DFT results

SbAsTe3 [R3m] | rev-vdW-DF2 | magnetic moment: 0.0 μB per atom
Ca<sub>3</sub>SiO<sub>5</sub> (tricalcium silicate) [P6<sub>3</sub>mc] | HSE06 | calculated band gap: 4.4 eV
CsSnSe<sub>3</sub> (cesium tin selenide) [P-1] | HSE06 | calculated band gap: 1.9 eV
HgBiSb (mercury bismuth antimonide) [P3m1], (01-12) face | r²SCAN+rVV10 | surface energy: 0.5 J/m²
intermetallic Y<sub>3</sub>CuSn<sub>2</sub> [Pnma] | r²SCAN+rVV10 | volume: 26 Å³ per atom
Zr<sub>3</sub>Fe<sub>2</sub>Si<sub>3</sub> (zirconium iron silicide) [Cmcm] | r2SCAN (remark: the magnetic order is undecided) | largest atomic moment: 2.05 μB | magnetisation: 0.00 T | size of the spin polarisation at Fermi level: 0.00 % | lead of parallel spins over the best other order: -2 meV per magnetic atom
MnPd4 [Cmmm] | r2SCAN | largest atomic moment: 4.17 μB | magnetisation: 0.83 T | size of the spin polarisation at Fermi level: 35 % | lead of parallel spins over the best other order: 13 meV per magnetic atom
intermetallic Sc<sub>4</sub>NiIr<sub>3</sub> [I4/mmm] | r2SCAN | density: 10.33 g/cm³ | energy above competing phases: 3 meV/atom | cohesive energy: 6.24 eV/atom | states at Fermi level: 0.40 per eV per atom
Ge<sub>5</sub>Te<sub>6</sub> [P-31c], carriers: holes | HSE06 with spin-orbit coupling where it matters, averaged at 300 K, over all directions | mean hole mass in HSE06: 0.54 mₑ
Ba<sub>2</sub>Ga<sub>6</sub>O<sub>11</sub> (barium gallium oxide) [Pnnm] | a calculation of effective masses (r²SCAN on HSE06's structure, without spin-orbit coupling) | distance from the electrons' edge to the other spin's: 0.00 eV | electrons' distance to the next band at their edge: 0.65 eV | holes' least distance to the next band, among the states near their edge: 0.00 eV | hole mass in the lightest direction: 6.09 mₑ | distance from the holes' edge to the other spin's: 0.00 eV | holes' distance to the next band at their edge: 0.00 eV
O<sub>7</sub>Si<sub>2</sub>Ti<sub>2</sub> [C2/m], (110) face | the study of adsorption in HSE06 (starting from r²SCAN's structures) | adsorption energy of H2O by HSE06: -0.90 eV | adsorption energy of H2O less that of NH3 by HSE06: 0.15 eV
Sc<sub>2</sub>O<sub>3</sub> (scandium oxide) [R-3c], sodium interstitial defect | r²SCAN, against HSE06's band edges | defect's donor level, below the conduction-band bottom: 0.86 eV | defect's deepest level, from the nearer band edge: 0.86 eV
Ce2Ni21B6 [Fm-3m], (110) surface, no spin | r2SCAN | surface energy: 2.2 J/m²
Sr<sub>3</sub>Al<sub>2</sub>O<sub>6</sub> (tristrontium aluminate) [R-3], (01-12) face | r2SCAN | surface energy: 1.2 J/m²
Zr5Sb4 [P63/mcm] | r²SCAN+rVV10 | magnetic moment: 0.0 μB per atom
Ba3MgTl [Cmcm], (010) surface | r²SCAN+rVV10 | surface energy: 0.3 J/m²
CuTaO<sub>3</sub> (copper tantalum oxide) [C2/m] | HSE06 | volume: 14 Å³ per atom
KV3O7 [Pmmn] | r²SCAN+U | density: 3.08 g/cm³ | energy above competing phases: 40 meV/atom
AlV<sub>3</sub>O<sub>9</sub> (aluminum vanadium oxide) [C2/c] | r2SCAN | shear modulus: 35 GPa | Young's modulus: 85 GPa
Nb2Ni3Si [P63/mmc], (11-20) surface | r2SCAN | surface energy: 2.6 J/m²
BMgNaO<sub>3</sub> [C2/c] | the study of doping limits (r²SCAN, against HSE06's band edges) | n-type doping limit below the conduction-band bottom: 1.80 eV | p-type doping limit above the valence-band top: 0.19 eV
SrTh3As4 [Pmmm], (102) surface | r²SCAN+rVV10 | work function: 3.0 eV
Na<sub>3</sub>BiO<sub>4</sub> (sodium bismuth oxide) [P2/c] | HSE06 | calculated band gap: 2.6 eV; vs measured: band gap 2.61 eV (monoclinic, powder)
Hf3Pd4As4 [Immm], (101) surface | r2SCAN | surface energy: 0.8 J/m²
intermetallic Y<sub>2</sub>PdZn<sub>16</sub> [R3m], (01-11) face | r2SCAN | surface energy: 1.3 J/m²
antiperovskite CSc<sub>3</sub>Sn, (310) face | r2SCAN | surface energy: 1.7 J/m²
Sb<sub>3</sub>Se<sub>6</sub>Tb [P2<sub>1</sub>/m] | r²SCAN+rVV10 | formation energy: -0.8 eV per atom
BaSm<sub>2</sub>Te<sub>4</sub> (barium samarium telluride) [Pnma], (100) face | r²SCAN+rVV10 (remark: 4f levels left out) | ionization energy: 4.6 eV
W [Im-3m], (110) surface, slab: large | BEEF-vdW, on RPBE's structures | adsorption energy of CO by BEEF-vdW: -1.66 eV
intermetallic CeRuAl [Pnma], (001) face | r2SCAN | surface energy: 1.3 J/m²
AgSn<sub>2</sub>Sb<sub>3</sub> (silver tin antimonide) [Immm], (001) face | r2SCAN | surface energy: 0.3 J/m²
intermetallic MoZnAl<sub>2</sub> [I4/mmm] | RPA on RPBE's orbitals, for r²SCAN's lowest face | surface energy by the RPA: 2.04 J/m²